Simulation summary

inverse perovskite Ba3GeO (No. 62), (100) slab, 3.8 Å thin film by r2SCAN meta-GGA (remark: doubtful: the gap is so narrow that the bands may be crossed or inverted) → calculated smallest direct gap 0.091 eV [experimental value: Ba3GeO (Pnma): optical gap = 0.58 eV (at an unstated temperature, by diffuse reflectance, on a polycrystal)]
1T-HfTe2 (P-3m1), Ru substituting for Hf, 1 in 9 by SOGGA → density of states within about 0.4 eV of the Fermi level 0.363 states/eV per atom
Ti4Ni7Ge6 (Im-3m), Co substituting for Ni (6-fold site), 1 in 14 by DFT-LDA (remark: doubtful: it includes the strain energy of another functional's geometry) → substitution energy -0.3 eV
Cu1 Mg1 Pt1 Sc1 (No. 216), Ga substitutional on Pt, 1-in-8 replacement by optB88-vdW (remark: doubtful: it includes the strain energy of another functional's geometry) → substitution energy 1.3 eV
C2 Cu1 F6 O6 S2 (No. 2), 2D slab, N = 2 layers by HSE06+D3(BJ) → hole mass (harmonic mean over directions) 1.970 m_e, largest spin moment on one atom 0.825 μB
Sc1 Se2 Y1 (No. 123), P substitutional on Se (next to 2 Sc and 4 Y), 1-in-16 replacement by SOGGA → density of states within about 0.4 eV of the Fermi level 0.555 states/eV per atom
Nb2Al3 (C2/m), (100) surface, 6.9 Å film by DFT-LDA (remark: doubtful: it includes the strain energy of another functional's geometry) → surface energy 2.1 J/m²
ordered PbSe0.5Te0.5 (No. 10) by HSE06 hybrid DFT → volume 32 Å³ per atom